Computed values

## Ni2PbSn2O8 (nickel lead tin oxide) (R-3m, rhombohedral)
DFT (r2SCAN) results
largest single-site spin moment (m_max): 1.700 μ_B

## VZr2TaSi4 (Pmmm)
DFT-PBEsol results
mass density: 6.957 g/cm^3
average nearest-neighbor distance: 2.590 angstrom
a: 3.654 angstrom
lattice parameter b: 4.541 angstrom
c: 7.577 angstrom
average nearest-neighbor distance at the 4-coordinate V site: 2.523 angstrom

## Zn3S2Se (Cc), -1.6% uniaxial strain along [100]
Stillinger-Weber (force field) results
strain energy Es: 1.654 meV per atom
applied uniaxial stress (σ > 0 for tension): -1.561 GPa

## InAl3As4 (indium aluminum arsenide) (P-43m, cubic), +1.5% strain applied along the [001] axis
DFT-PBE results
calculated Eg: 1.08 eV

## SrZnOsO4 (I4mm)
PET-OMat-S (machine-learned potential) results
mean atomic volume: 13.4 Å^3/atom

## Ga2SeS (R3m, rhombohedral)
PBE+D3(BJ) results
minimum optical phonon frequency ω_min at the Γ point (imaginary modes negative): 62.93 1/cm

## L10 FeNi, biaxially strained by -1% in the (001) plane
rSCAN results
average DOS within approximately ±0.2 eV of the Fermi level: 0.575 states/eV per atom
mean carrier speed at the Fermi energy: 5.466 10⁵ m/s
near-EF spin polarization: -55.03 %
largest single-site spin moment (m_max): 2.887 μ_B
strain energy Es: 1.993 meV per atom
average in-plane stress (σxx + σyy)/2 (tensile > 0): -2.724 GPa
lab value: unstrained Fe0.5Ni0.5 (alloy, Fm-3m): ordered moment 2.6 μB (for Fe, neutron diffraction and magnetometry)

## Li3PS2Se2 (Fmm2, orthorhombic)
DFT (r2SCAN) results
heat of formation: -0.97 eV per atom

## La2LuAl3O9 (lanthanum lutetium aluminum oxide) (Cmmm, orthorhombic)
DFT-PBE results
mean atomic volume: 10.7 Å^3/atom

## ZrTiO4 (zirconium titanium oxide) (Cm, monoclinic)
hybrid DFT (HSE06) results
calculated direct gap Eg,dir: 4.863 eV
lab value: ZrTiO4 (alloy, Pbcn): band gap 3.65 eV (diffuse reflectance at room temperature)

## Nb9Co4Si (niobium cobalt silicide) (I4/mcm, tetragonal)
DFT-PBE results
magnetic moment per atom: 0.00 Bohr magnetons per atom

## Pb2SO5 (C2/m, monoclinic), biaxially strained by +2% in the (001) plane
DFT (r2SCAN) results
strain energy Es: 2.983 meV per atom
average in-plane stress (σxx + σyy)/2 (tensile > 0): 1.711 GPa